DFT results

Crystal, Space group, System, Method, Remark, Result, lab value
PbCs2GeI6, P4/mmm, at 6 GPa, PBE, -, unit-cell edge length a 5.789 Å; unit-cell edge length c 11.50 Å; mass per unit volume 5.631 g cm⁻³; average nearest-neighbour interatomic distance 3.084 Å; shortest Ge nearest-neighbour distance 2.770 Å; largest Ge–ligand distance in the first coordination shell 2.895 Å, -
WTaS2Se2, P-6m2, uniaxially strained by -0.8% along [11-20], PBE+D3(BJ), -, unit-cell edge length a 3.283 Å; unit-cell edge length c 12.42 Å; mass per unit volume 8.447 g cm⁻³; average nearest-neighbour interatomic distance 2.498 Å; shortest S nearest-neighbour distance 2.432 Å; largest S–ligand distance in the first coordination shell 2.439 Å, -
VTiO3, R3c, -, PBE, -, unit-cell edge length a 5.014 Å; unit-cell edge length c 14.19 Å; mass per unit volume 4.735 g cm⁻³; average nearest-neighbour interatomic distance 1.977 Å, -
Sc2SeTe2, -, ultrathin sheet, PBE, -, unit-cell edge length a 4.011 Å; average nearest-neighbour interatomic distance 2.840 Å; thickness between the outermost atoms 6.675 Å, -
Pt2S2SeTe, Cm, -, PBE+D3(BJ), -, unit-cell edge length a 11.68 Å; unit-cell parameter b 3.748 Å; unit-cell edge length c 11.69 Å; mass per unit volume 9.288 g cm⁻³; average nearest-neighbour interatomic distance 2.472 Å; conventional unit cell angle β 112.6 °, -
WNbZr2C4, C2/m, uniaxially strained by -1.2% along [100], r2SCAN, -, unit-cell edge length a 10.59 Å; unit-cell parameter b 3.222 Å; unit-cell edge length c 5.569 Å; mass per unit volume 8.992 g cm⁻³; average nearest-neighbour interatomic distance 2.240 Å; shortest Zr nearest-neighbour distance 2.310 Å, -
Cs2PbSe3, C2/m, -, PBEsol, -, unit-cell edge length a 14.92 Å; unit-cell parameter b 7.432 Å; unit-cell edge length c 10.63 Å; mass per unit volume 4.891 g cm⁻³; average nearest-neighbour interatomic distance 2.918 Å; conventional unit cell angle β 125.1 °, -
Cd4S3Te, Amm2, +3% biaxial strain in the (010) plane, PBE, -, unit-cell edge length a 4.448 Å; unit-cell parameter b 8.426 Å; unit-cell edge length c 12.56 Å; mass per unit volume 4.751 g cm⁻³; average nearest-neighbour interatomic distance 2.628 Å; shortest S nearest-neighbour distance 2.569 Å, -
bismuth iron oxide (BiFeO3), P4mm, +1.5% biaxial strain parallel to (001), rev-vdW-DF2, -, unit-cell edge length a 3.770 Å; unit-cell edge length c 4.652 Å; mass per unit volume 7.854 g cm⁻³; average nearest-neighbour interatomic distance 2.000 Å; shortest O nearest-neighbour distance 1.848 Å; largest O–ligand distance in the first coordination shell 1.983 Å, "unstrained BiFeO3 (rhombohedral R3c): density = 8.33 g/cm³ (powder, X-ray density, XRD Rietveld)"
1T-titanium(IV) selenide, P-3m1, -2% biaxial strain parallel to (0001), r²SCAN+D3(BJ), -, unit-cell edge length a 3.464 Å; unit-cell edge length c 6.111 Å; mass per unit volume 5.381 g cm⁻³; average nearest-neighbour interatomic distance 2.531 Å; shortest Ti nearest-neighbour distance 2.531 Å; largest Ti–ligand distance in the first coordination shell 2.531 Å, "unstrained TiSe2 (hexagonal, P-3m1): a = 3.54, c = 6.007 Å, density = 5.26 g/cm³"
CaGaN, P4/nmm, +0.8% biaxial strain in the (001) plane, PBEsol, -, unit-cell edge length a 3.567 Å; unit-cell edge length c 7.444 Å; mass per unit volume 4.341 g cm⁻³; average nearest-neighbour interatomic distance 2.023 Å; shortest N nearest-neighbour distance 1.843 Å; largest N–ligand distance in the first coordination shell 1.843 Å, "unstrained CaGaN (P4/nmm): a = 3.57, c = 7.558 Å (diffraction); unstrained CaGaN (phase not stated): density = 4.268 g/cm³ (tetragonal, X-ray density)"
CdZn5S5Se, P3m1, -, PBE, -, unit-cell edge length a 3.934 Å; unit-cell edge length c 19.41 Å; mass per unit volume 4.332 g cm⁻³; average nearest-neighbour interatomic distance 2.381 Å; shortest Se nearest-neighbour distance 2.445 Å; largest Se–ligand distance in the first coordination shell 2.477 Å, -
MnNa2GeS4, I-42m, -1.2% biaxial strain parallel to (110), PBEsol, -, unit-cell edge length a 7.116 Å; unit-cell edge length c 6.137 Å; mass per unit volume 3.226 g cm⁻³; average nearest-neighbour interatomic distance 2.444 Å; shortest S nearest-neighbour distance 2.237 Å; largest S–ligand distance in the first coordination shell 2.414 Å, -
Ga3InAs2Sb2, Amm2, -, r2SCAN, -, unit-cell edge length a 4.241 Å; unit-cell parameter b 8.530 Å; unit-cell edge length c 12.06 Å; mass per unit volume 5.463 g cm⁻³; average nearest-neighbour interatomic distance 2.560 Å; shortest Sb nearest-neighbour distance 2.601 Å, -
TiSnBa2O6, Fm-3m, at 3 GPa, PBEsol, doubtful, unit-cell edge length a 8.070 Å, -
Fe3Ru3La2Si4, P2/m, -, PBEsol, -, unit-cell edge length a 5.281 Å; unit-cell parameter b 7.211 Å; unit-cell edge length c 5.435 Å; mass per unit volume 7.763 g cm⁻³; average nearest-neighbour interatomic distance 2.480 Å; conventional unit cell angle β 117.2 °, -